When C5H5BrNO4Re (P-1) (under an applied pressure of 3 GPa) is calculated with PET-OMat-S+D3(BJ) (machine-learned potential), the average volume per atom is 10.7 Å3/atom. As measured, C5H5BrNO4Re (P-1) at ambient pressure has a volume of 12.58 Å³/atom (293 K, diffraction). When Ag1 I1 Mg2 O6 (R3) (R3-type order, 62% pairs of dissimilar atoms) is calculated with HSE06 hybrid DFT, the computed Eg is 0.00 eV.